At the PBEsol level, PbAl2ZrO6 [Imm2] (-3% biaxial strain parallel to (010)) shows a calculated minimum direct band gap of 3.273 eV.
According to LAK, La2AlRuO6 [P4/mmm] has a volume of 12.0 A^3/atom.
At the SevenNet-0 (machine-learned potential) level, SmB5P [P4mm] shows a C11 of 255.8 GPa, a C12 of 34.23 GPa, a C13 of 26.29 GPa, a C33 of 53.50 GPa and a C44 of -9.41 GPa.
According to PET-OMat-S (machine-learned potential), CoCuAl2 [Pmc21] has a K0 of 131 GPa.
Experimentally, unstrained InTe (Fm-3m) has a volume of 29.22 Å³/atom (diffraction). According to PET-OMat-S (machine-learned potential), indium monotelluride-II (uniaxial strain ∥ [001]: -3%) has a volume of 30.9 A^3/atom.
According to MACE-MPA-0 (machine-learned potential), Cu2GeHfO4 [P-3m1] has a G_VRH of 31.65 GPa, a VRH Young's modulus of 87.83 GPa, a C11 of 174.1 GPa, a C12 of 72.70 GPa, a C13 of 111.5 GPa and a C33 of 298.9 GPa.
At the PBE level, TiGe2O6 [C2] shows a calculated minimum direct band gap of 4.066 eV.
At the PBE level, Cs2AuCuO2 [C2/m] shows a hole effective mass (harmonic mean over directions) of 0.632 mₑ.
According to RPBE, TiTaC2 [R-3m] has a calculated electronic band gap of 0.00 eV.
According to PBEsol+D3(BJ), Lu4Ag2LiCuS8 [Cm] (-0.75% biaxial strain parallel to (001)) has a calculated electronic band gap of 1.69 eV.
According to PBE, Li4CaMgSn2 [R-3m] has a DOS near EF (about ±0.2 eV) of 0.144 states/eV per atom.
At the SevenNet-0 (machine-learned potential) level, AgZn [Pm-3m] (at the lattice parameters of AgCd) shows a C11 of 9.82 GPa, a C12 of 21.59 GPa and a C44 of -2.99 GPa.
According to PBEsol, LiNbSO [P222_1] has a calculated electronic band gap of 0.00 eV.
According to MACE-MPA-0+D3(BJ) (machine-learned potential), InGaPAs [Pmm2] (-0.75% biaxial strain in the (001) plane) (remark: without LO-TO splitting) has a highest optical phonon frequency at Γ of 326 1/cm.
At the PBEsol level, Cd3F2Br4 [I4/mmm] shows a length of lattice vector a of 7.921 Å, a length of lattice vector c of 8.476 Å, a theoretical density of 4.340 g/cm³, a mean distance to the closest neighbouring atom of 2.411 Å, a shortest F–X distance (X in the first shell) of 2.119 Å and a longest F–neighbour distance in the first coordination sphere of 2.119 Å.
At the LAK level, NbW6 [Fmmm] (-2% uniaxial strain along [100]) shows a calculated electronic band gap of 0.00 eV.
At the GFN1-xTB (tight binding) level, zinc-blende SiGe shows a G_VRH of 39.35 GPa, a VRH Young's modulus of 100.8 GPa, a C11 of 114.7 GPa, a C12 of 57.27 GPa and a C44 of 48.59 GPa.
According to LDA, rock-salt ScS [Fm-3m] (+2% biaxial strain in the (001) plane, other dimensions held) has a DOS near EF (about ±0.2 eV) of 0.578 states/eV per atom and an average electron speed at the Fermi level of 6.715 10⁵ m/s.
At the PBEsol level, MnFePtNi9 [Amm2] shows a length of lattice vector a of 3.526 Å, a length of lattice vector b of 5.007 Å, a length of lattice vector c of 15.03 Å, a theoretical density of 10.44 g/cm³ and a mean distance to the closest neighbouring atom of 2.456 Å.
According to PBEsol, CdMgSSe [P3m1] (+0.5% biaxial strain parallel to (11-20)) has a volume of 25.6 A^3/atom.
In the lab, unstrained In2Ge2O7 (C2/m) shows a volume of 12.54 Å³/atom (diffraction). According to PBEsol, pyrochlore indium germanate (+3.6% biaxial strain parallel to (001)) has a volume of 11.1 A^3/atom.
According to optB88-vdW, Ru8SiGe3 [P-6m2] has a DOS spin polarization near EF of -17.63 % and a maximum spin magnetic moment on a single atom of 0.787 μ_B.
At the r2SCAN level, TaW2N3 [P-62c] (+2.4% biaxial strain in the (0001) plane) shows a DOS near EF (about ±0.4 eV) of 0.476 states/eV per atom.
According to PBEsol, AlBN2 [P3m1] has a lowest zone-centre optic mode frequency (negative when imaginary) of 301.4 1/cm and an orientationally averaged electronic relative permittivity εr,∞ of 4.941.